Computed values

SiS2-type beryllium bromide was studied in revPBE (remark: it relaxed far from the starting structure), where its computed Eg^dir equals 5.30 eV.
La3CuO2S3 (Pnma) was studied in PBE+D3, where its a-axis length equals 13.945 Å, its lattice constant b equals 3.906 Å and its c equals 12.420 Å. Experiment gives it a = 14.032, b = 3.934, c = 12.521 Å (diffraction, on the paper's own axes).
Within B3LYP, delafossite CrO₂Pd is found to have a bulk modulus B0 of 178 GPa.
gamma-CuI (F-43m) was studied in OFR2 (remark: without LO-TO splitting), where its highest-frequency Γ mode without LO–TO splitting equals 142 cm-1. In experiments on it, the highest zone-centre phonon is 133.3 cm⁻¹ (zinc blende (gamma), single crystal, 10 K, first-order Raman scattering).
Within HSEsol, graphite (C) (P63/mmc) is found to have a V/N of 9.4 Å^3/atom. Measurements on C (P63/mmc) find a volume of 8.82 Å³/atom (diffraction).
FeSi-type manganese monosilicide was studied in LDA, where its total magnetic moment per atom equals 0.34 μ_B/atom. Experiment gives it a saturation moment per atom of 0.2 μB (B20, spontaneous moment per Mn; helimagnetic in zero field).
Within HSEsol, pyrite-type nickel diselenide is found to have a formation energy from the elements of -0.55 eV per atom. In experiments on it, the formation enthalpy is -109 kJ/mol (give or take 0.044, at 298 K).
A15 AuNb₃ was studied in revTPSS, where its sound velocity, longitudinal equals 5.11 km/s, its speed of sound (shear) equals 2.52 km/s and its Debye temperature (ΘD) equals 316 K. In experiments on it, the Debye temperature is 280 K (A15, calorimetric).
Within r²SCAN, BaSi₂O₅ (barium disilicate) (No. 62) (remark: of the electrons alone, at long wavelengths) is found to have a Δn of 0.0276.
wurtzite beryllia was studied in r²SCAN+D3, where its static relative permittivity equals 6.8. When it is measured, the static permittivity is 6.6 (at 10 GHz).
α-tin(II) sulfide (on the r2SCAN+rVV10 structure) was studied in r²SCAN+rVV10 with independent particles and G0W0's gap (remark: at long wavelengths), where its refractive index equals 3.41 and its Δn equals 0.189. When SnS (Pnma) is measured, the refractive index is 3.6 (single crystal, doped, infrared reflectivity).
antifluorite rubidium sulphide was studied in vdW-DF3-opt2, where its a-axis length equals 7.690 Å. Measurements on Rb2S (Fm-3m) find a = 7.65 Å (antifluorite).